MnFeB$_2$ (Pmc2$_1$)
functional: r2SCAN
magnetic moment: 1.09 μB/atom
experimental value: MnFeB2 (alloy, Pnma): saturation moment per atom = 0.6816 μB (magnetometry)

V$_2$WC$_3$ (P6$_3$/mmc)
functional: r2SCAN
magnetic moment: 0.00 μB/atom

Ta5N8F (C2/m)
functional: r2SCAN
magnetic moment: 0.00 μB/atom

Th$_8$O (Fm-3m)
functional: r2SCAN
magnetic moment: 0.00 μB/atom

Ti$_4$Ta$_9$V$_5$Ge$_6$C$_{12}$ (P3m1)
functional: r2SCAN
magnetic moment: 0.00 μB/atom

Sc$_6$Al$_2$O (Fm-3m)
functional: r2SCAN
remark: the magnetic order is undecided
magnetic moment: 0.00 μB/atom

Y$_2$Zr$_2$Cu$_2$O (I4/mmm)
functional: r2SCAN
magnetic moment: 0.00 μB/atom

SrGa$_{12}$O$_{19}$ magnetoplumbite
functional: r2SCAN
magnetic moment: 0.00 μB/atom

Zr3Al (Pm-3m)
functional: r2SCAN
magnetic moment: 0.00 μB/atom

ordered Hf$_{0.75}$Ti$_{1.25}$C (R3m)
functional: r2SCAN
magnetic moment: 0.00 μB/atom

Ni3Si (Pm-3m)
functional: r2SCAN
magnetic moment: 0.00 μB/atom

Ca4Bi2O9 (R-3c)
functional: r2SCAN
magnetic moment: 0.00 μB/atom